Ge3Si [P63mc], Al substituting for Ge (next to 1 Ge and 3 Si), under -1.6% of biaxial strain in the (0001) plane, 16.7% Al / DFT (PBE) (remark: doubtful) / net magnetic moment of the simulation cell (spin only) 0.221 μB / maximum spin magnetic moment on a single atom 0.117 μB
lime (CaO), (110) face, 8.6 Å film / HSE06@PBE / electron affinity χ 1.36 eV [observed: CaO (Fm-3m): electron affinity 1 eV]
HfTiTaN3 [P3m1], (11-20) surface, 9.2 Å film / DFT-LDA / surface energy σ 2.93 J/m²
orthorhombic Ta$_2$O$_5$ [Pmmn], (010) face, 6.5 Å film / DFT (PBEsol) / nearest-neighbor distance averaged over all atoms 1.918 Å / z$_{max}$ − z$_{min}$ of the slab's atomic positions 4.506 Å / minimum nearest-neighbour distance 1.870 Å
HoBi [Fm-3m], (001) surface, 6.3 Å film / DFT (PBE) (remark: doubtful: the cells may be in different spin or electronic states, so their differences needn't come from the stated change) / mean density of states in a window of roughly ±0.2 eV centred on E$_F$ 2.541 states/eV per atom / electron spin polarization in an energy window around E$_F$ -94.51 % / maximum spin magnetic moment on a single atom 3.929 μB
fcc Ni, (001) face, 21.1 Å film / r2SCAN meta-GGA (remark: doubtful) / electronic density of states at the Fermi level N(E$_F$) 1.203 states/eV per atom
AuIn2Sn2 [C2/m], (001) surface, 12.7 Å film / WC / workfunction 4.06 eV
2H-WSSe [P63mc], sheet, 1 layer / HSE06@PBE / computed bandgap 2.23 eV [observed: WSSe (P3m1): optical gap 1.89 eV (film, 1 layer, 4 K, reflectance contrast and photoluminescence)]
HfSiTe, bromine substituting for tellurium in a sheet, under +0.5% of biaxial strain in its plane, 1 in 8 / rev-vdW-DF2 (remark: doubtful) / mean density of states in a window of roughly ±0.4 eV centred on E$_F$ 0.275 states/eV per atom
monoclinic ZrSnSe$_4$ [P2/m] / DFT-LDA / average volume per atom 24.9 Å³/atom
trigonal Y$_3$C$_2$I [P-3m1], (11-20) face, 5.6 Å film / HSEsol / computed lowest direct band-gap energy E$_{dir}$ 0.444 eV
half-Heusler YNiBi, selenium substituting for bismuth, 1 in 8 / DFT (PBEsol) / cell length a 6.357 Å / average distance from the impurity site to the 4 nearest atoms 2.741 Å / volumetric strain based on volume per atom -1.468 %
tetragonal CeFeSi [P4/nmm], (100) face, 6.0 Å film / DFT (PBEsol) / maximum spin magnetic moment on a single atom 0.000 μB
rock-salt TaC [Fm-3m], (001) face, 11.2 Å film / r2SCAN meta-GGA / nearest-neighbor distance averaged over all atoms 2.181 Å / z$_{max}$ − z$_{min}$ of the slab's atomic positions 9.075 Å / minimum nearest-neighbour distance 2.101 Å
CsCl-type CoFe, (110) face, 4.0 Å film / DFT (PBEsol) / nearest-neighbor distance averaged over all atoms 2.346 Å / z$_{max}$ − z$_{min}$ of the slab's atomic positions 1.987 Å / minimum nearest-neighbour distance 2.346 Å
triclinic In$_3$Al$_6$CN$_8$ [P1], close pair / DFT (PBEsol) / computed widest band gap in the vicinity of the Fermi level 1.079 eV / computed energy gap between occupied and unoccupied states 1.079 eV